Computed values

[PET-MAD-S 1.6 (machine-learned potential)] TeO2 (P2_12_12_1): volume = 16 Å³ per atom [measured: volume = 15.23 Å³/atom (diffraction)]
[PET-MAD-S 1.6 (machine-learned potential)] Cd4Zn3S5Te2 (R3m), at 3 GPa: volume = 24 Å³ per atom
[SevenNet-l3i5+D3(BJ) (machine-learned potential)] ordered Sn0.5Si0.25Ge0.25O2 (I-4m2): volume = 11 Å³ per atom
[PBEsol] CoZrF6 (R-3): volume = 16 Å³ per atom [measured: volume = 15.07 Å³/atom (diffraction)]
[PBEsol] Cs3Au2Cl (P4/mmm): volume = 35 Å³ per atom
[MACE-MPA-0 (machine-learned potential)] RbBaSrO6I (R3): volume = 19 Å³ per atom
[AM05+SOC] TeSe3 (R-3c): volume = 24 Å³ per atom
[r2SCAN+SOC] CuZn2Ge (Pmm2): volume = 15 Å³ per atom
[r2SCAN] wurtzite AlP, at 1.5 GPa: volume = 20 Å³ per atom
[PET-OMat-S (machine-learned potential)] Al2GaB6 (R-3m): volume = 9 Å³ per atom
[HISS] In3Ga2P2Sb3 (C2), +0.8% biaxial strain in the (010) plane: volume = 28 Å³ per atom
[PBEsol] ordered In0.5Al0.5BSb2 (R3m): volume = 24 Å³ per atom
[HSE06] NbNi2Al3 (P4/mmm): volume = 13 Å³ per atom
[revTPSS] CaAg2Se2 (P-3m1): volume = 23 Å³ per atom
[r2SCAN] ZrPtGe (P6_3mc): volume = 18 Å³ per atom [measured: ZrPtGe (Pnma): volume = 16.91 Å³/atom (295 K, diffraction)]
[r2SCAN+SOC] In2Ga3BN6 (Pmm2): volume = 12 Å³ per atom
[r2SCAN] Pd2PtAl (P4/mmm): volume = 15 Å³ per atom
[PBEsol] ScGa2N3 (Immm): volume = 10 Å³ per atom
[PBEsol] Y6NbO12 (R-3): volume = 13 Å³ per atom
[PBEsol] Mg3ZnCd (Cm) (remark: doubtful: it relaxed to a cell whose proportions differ from the given one's by over 8%): volume = 21 Å³ per atom
[PBEsol] Mg4Al (Immm): volume = 21 Å³ per atom
[HSE12s] Ti6InSn2 (P-62m): volume = 19 Å³ per atom
[r2SCAN] Mg2CuInS4 (I-42m): volume = 22 Å³ per atom
[r2SCAN] CuAgAl10 (C2/m): volume = 16 Å³ per atom